Calculated properties

Compound & Space group & measured & Method & Mean atomic volume [Å^3/atom] \\
\hline
NH2Cl3 & P21/m & - & r2SCAN+D4 & 17.5 \\
K$_3$Mg$_2$Cr$_2$F$_{12}$ & #15 & - & r2SCAN+U & 13.4 \\
Rb2AgNbSe4 & Fddd & volume 32.20 Å³/atom (diffraction) & DFT-PBE & 34.3 \\
Sr$_4$CrOsTc$_2$O$_{12}$ & #2 & - & DFT-r2SCAN & 12.1 \\
NiPdF$_4$ & #113 & - & r2SCAN+U & 12.6 \\
defect chalcopyrite HgAl$_2$S$_4$ & - & volume 22.07 Å³/atom (diffraction) & DFT-r2SCAN & 22.8 \\
Na$_3$Pt$_4$Ge$_4$ & #217 & - & DFT-r2SCAN & 20.2 \\
BiThGeTaO$_8$ & #82 & - & DFT-r2SCAN & 13.1 \\
K$_2$PoO$_3$ & #173 & - & DFT-r2SCAN & 20.1 \\
LiNiFeO$_4$ & #12 & - & DFT-r2SCAN & 9.7 \\
BaNiSe2 & P4/nmm & - & DFT-r2SCAN & 25.2 \\
Ba11VO13 & P4/mmm & - & r2SCAN+U & 19.6 \\
SrBeSiO4 & P63 & - & DFT-r2SCAN & 12.0 \\
NaGaH4 & Cmcm & volume 13.32 Å³/atom (diffraction) & DFT-r2SCAN & 13.0 \\
Gd7Rh3 & P63mc & - & DFT-r2SCAN & 26.4 \\
BaGa$_2$GeSe$_6$ & #1 & - & r2SCANh & 27.2 \\
K2CuTaS4 & Fddd & - & r2SCAN+rVV10 & 25.6 \\
V3HC2O2 & R-3m & - & DFT-PBE & 8.6 \\
Tl$_3$Mg$_2$F$_7$ & #139 & - & DFT-r2SCAN & 18.0 \\
YRh3Ga2 & P-3m1 & - & DFT-r2SCAN & 15.7 \\
Gd$_2$IrTl$_2$ & #224 & - & DFT-r2SCAN & 28.2 \\
TaI3Br2 & Pmmn & - & r2SCAN+D4 & 43.6 \\
La$_2$SbO$_2$ & #64 & - & DFT-PBE & 23.7 \\
Gd$_6$SiSb$_2$ & #189 & - & DFT-PBE & 28.2 \\
perovskite KNiF$_3$ & - & - & DFT-HSE06 & 13.1 \\
As4OS3·H2O & P1 & - & r2SCAN+D4 & 19.9 \\
NaV2F6 & P42/mnm & - & r2SCAN+U & 12.3 \\
Ba$_4$Zr$_4$Te$_3$Se$_9$ & #6 & - & r2SCAN+D3 & 29.2 \\
ordered ZnTe$_{0.5}$S$_{0.5}$ & #115 & - & r2SCAN+rVV10 & 23.5 \\
Cs2PdI5 & P4/mmm & - & r2SCAN+rVV10 & 44.6 \\
GdAc$_2$O$_4$Cl & #123 & - & r2SCAN+rVV10 & 19.3 \\
GdCrO$_4$ zircon & - & volume 13.66 Å³/atom (diffraction) & r2SCAN+U & 13.6 \\